Compound  Space group  Case  experiment  Method  Remark  Work function [eV]
orthorhombic Ge$_2$NiPd  Pmn2$_1$  (100) slab, slab thickness = 5.3 Å  -  PBEsol  -  4.43
Rh  -  (111) slab, slab thickness = 8.7 Å  work function 5.6 eV ((111) face)  PW91  -  5.19
SiTi  -  (100) surface slab, t ≈ 11 Å, outermost Ti atoms replaced with Ta  -  PBEsol  -  3.98
rock-salt ZrC  Fm-3m  (001) surface, 7.0 Å film  ZrC (Fm-3m): work function 3.8 eV  r2SCAN  -  3.72
β-Co  -  (001) slab, slab thickness = 5.2 Å  Co (fcc, Fm-3m): work function 5 eV  rev-vdW-DF2  -  5.01
hexagonal MoN$_2$Zr  P-6m2  (11-20) slab, slab thickness = 4.4 Å  -  PBE  -  3.65
B2 RuAl  Pm-3m  (110) surface, 6.4 Å film  -  PBE  -  4.71
tetragonal AgCuIn$_4$  I422  (100) slab, slab thickness = 10.3 Å  -  vdW-DF2  -  3.89
PbSnTe$_4$Tl$_2$  -  (100) surface slab, t$_{film}$ ≈ 7 Å, surface ∥ parent {0001}_hex  -  PBE  -  4.30
trigonal CNb$_2$  P-3m1  (10-10) slab, slab thickness = 8.1 Å  -  PBEsol  -  3.38
trigonal C$_2$GeSi$_3$  P3m1  (11-20) slab, slab thickness = 9.8 Å  -  LDA  -  4.67
TiSnSe4  P2/m  sheet, 1 layer  -  PBE  -  5.70
β-tin Si  I41/amd  (001) surface, 4.6 Å film  Si (Fd-3m): work function 4.85 eV (single crystal, (001) face, 2x1 reconstructed clean surface)  PBEsol  -  3.85
TaVNbWO8  Imm2  (010) surface, 10.2 Å film  -  WC  -  4.12
η-AuSn$_4$  Ccce  (001) slab, slab thickness = 13.0 Å  -  r2SCAN  -  4.26
CrSn2  P6222  (0001) surface, 12.4 Å film  -  PBE  -  3.91
C49-Si$_2$Ti  -  (001) slab, slab thickness = 5.3 Å  Si2Ti (Fddd): work function 4 eV  rVV10  -  4.61
orthorhombic AsNbPTa  Imm2  (010) slab, slab thickness = 6.9 Å  -  PBEsol  -  4.79
NiCu  C2/m  (110) surface, 4.7 Å film  -  r2SCAN  -  4.24
CHf  -  (001) surface slab, t ≈ 9 Å, outermost Hf atoms replaced with Nb  -  PBE  -  3.88
rhombohedral GeSb$_2$Se$_2$Te$_2$  R3m  2D slab, number of layers: 2  -  LDA  doubtful  5.49
tetragonal CaCoFeP$_2$  I-4m2  (100) slab, slab thickness = 7.6 Å  -  r2SCAN  doubtful  4.22
monoclinic Ni$_4$VZr  C2/m  (100) slab, slab thickness = 15.5 Å  -  LDA  -  4.93
rhombohedral Ga$_2$GeTe  R3m  (11-20) slab, slab thickness = 6.2 Å  -  PBE  -  4.58